Simulation summary

At the SevenNet-l3i5 (machine-learned potential) level, Sn3TiS8 (R-3m) (uniaxial strain ∥ [1-100]: +1%) shows a strain energy per atom of 0.375 meV atom⁻¹ and a uniaxial stress (tension positive) of 0.509 GPa.
At the MACE-MPA-0 (machine-learned potential) level, Zr2Hf3CN4 (Immm) ((001) plane strained biaxially by +3.6%, remaining dimensions unchanged) shows a strain energy per atom of 56.35 meV atom⁻¹ and an average in-plane normal stress (+ tensile, − compressive) of 18.86 GPa.
At the PBEsol level, Mn2Sr2O5 (Pbam) (antiferromagnetic order between adjacent (100) planes) shows a magnetization M of 0.00 Bohr magnetons per atom.
At the PET-MAD-S 1.6 (machine-learned potential) level, a two-dimensional (2D) nanosheet of Bi3AsSe6 (+2.4% uniaxial strain along the shortest lattice vector) shows a strain energy per atom of 2.633 meV atom⁻¹ and a 2D uniaxial stress σ (positive in tension) of 1.224 N/m.
According to MACE-MPA-0+D3(BJ) (machine-learned potential), bismuth orthoniobate (Cmmm) (under an applied pressure of 16 GPa) has an average volume per atom of 13.3 Å³/atom. As measured, BiNbO4 (P-1) at ambient pressure has a volume of 13.55 Å³/atom (diffraction).
At the PET-OMat-S (machine-learned potential) level, sodium zinc antimonide (P4/nmm) shows an average volume per atom of 25.2 Å³/atom. Measurements on it find a volume of 24.61 Å³/atom (diffraction).
According to PBEsol, Sn2AlAuO6 (Pmm2) (under an applied pressure of 5 GPa) (remark: doubtful) has a mean density of states in a window of roughly ±0.2 eV centred on EF of 0.190 states/eV per atom.
According to r2SCAN, SnHfZn4O8 (P2/m) has an average volume per atom of 11.6 Å³/atom.
According to SCAN, Ga2NaLi2 (I4/mmm) (constrained to the Li2SrGa2 lattice) has a mean density of states in a window of roughly ±0.2 eV centred on EF of 0.413 states/eV per atom.
At the PBEsol level, Fe7Pt8Ni (Cmmm) (at 8 GPa) shows a magnetization M of 1.43 Bohr magnetons per atom.
At the PBE+D3(BJ) level, CdI2-type stannic selenide shows an average volume per atom of 25.6 Å³/atom. Experiment gives it a volume of 25.73 Å³/atom (diffraction).
According to PBE+U, Fe2Na6O5 (P4_2/mnm) has a lattice parameter along the a axis of 6.181 Å and a lattice parameter c of 10.91 Å.
According to PBE, antifluorite dilithium oxide has a computed lowest direct band-gap energy E_dir of 5.243 eV.
At the PBE level, trirutile zinc tantalate ([110] axis strained by -2.4%, remaining dimensions unchanged) shows a strain energy per atom of 8.458 meV atom⁻¹ and a uniaxial stress (tension positive) of -9.367 GPa.
According to PBEsol, Hf2Zr2SnS10 (P-3m1) (+1.5% biaxial strain in the (0001) plane, other dimensions held) has a hole eff. mass (directional harmonic avg.) of 0.669 m0.
At the PET-MAD-S 1.6 (machine-learned potential) level, La4SbP3 (Pm-3m) (remark: without LO-TO splitting) shows a top zone-centre optical mode of 184 cm-1.
According to LDA, ZnPb5S5Se (P2) (remark: doubtful: it includes the strain energy of another functional's geometry) has a heat of formation of -0.52 eV atom⁻¹.
According to PET-OMAD-S (machine-learned potential), niobium diboride (P6/mmm) (constrained to the ZrB2 lattice) (remark: without LO-TO splitting) has a top zone-centre optical mode of 687 cm-1.
At the PBE level, TiZrSn2O6 (Amm2) (remark: doubtful) shows a hole eff. mass (directional harmonic avg.) of 0.571 m0.
According to PBEsol, Pt2GeSi (Pmn21) (+2% biaxial strain in the (010) plane, other dimensions held) has a DOS at the Fermi level of 0.247 states/eV per atom, a strain energy per atom of 14.65 meV atom⁻¹ and an average in-plane normal stress (+ tensile, − compressive) of 7.027 GPa.
According to PBEsol, TiSi3C4 (P3m1) has an average volume per atom of 10.9 Å³/atom.
According to rev-vdW-DF2, Co2OF2 (C2/m) has a highest spin magnetic moment among all atomic sites of 2.591 μ_B.
At the BLYP level, HfZrN2 (P4/mmm) (-3% biaxial strain in the (001) plane) shows a mean density of states in a window of roughly ±0.2 eV centred on EF of 0.318 states/eV per atom, a mean Fermi speed of 9.728 10⁵ m/s, a strain energy per atom of 41.41 meV atom⁻¹ and an average in-plane normal stress (+ tensile, − compressive) of -19.46 GPa.
At the MACE-MPA-0 (machine-learned potential) level, SiGe3 (P3m1) (+0.75% biaxial strain in the (0001) plane) shows an average volume per atom of 22.9 Å³/atom.
According to PBE+D3(BJ), Zn6S2Se3Te (Cm) (uniaxial strain ∥ [010]: -2.4%) has a me* of 0.12 m0.
At the PBEsol level, TiZrHfSiO8 (P2) ((100) plane strained biaxially by -1%) (remark: doubtful) shows a hole eff. mass (directional harmonic avg.) of 2.705 m0.
According to HSE06, ZrSi5N8 (F-43m) has a computed lowest direct band-gap energy E_dir of 4.745 eV.
At the r2SCAN level, NiGe2 (Cmce) shows a longest Ge bond length in the first coordination shell of 3.062 Å.
At the LDA (VWN) level, PbAgAu4La2 (R-3m) (constrained to the La2Au4AgGa lattice) shows a mean density of states in a window of roughly ±0.2 eV centred on EF of 0.464 states/eV per atom.
At the PBEsol level, ZnMgGe2O6 (R3) ((0001) plane strained biaxially by +2%, remaining dimensions unchanged) shows a strain energy per atom of 10.88 meV atom⁻¹ and an average in-plane normal stress (+ tensile, − compressive) of 9.075 GPa.
At the PBEsol level, α-quartz silicon(IV) oxide (P3_121) shows an energy relative to the P41212 phase of 1.49 meV atom⁻¹.
At the LDA level, AlInScN3 (I4mm) shows a heat of formation of -1.15 eV atom⁻¹.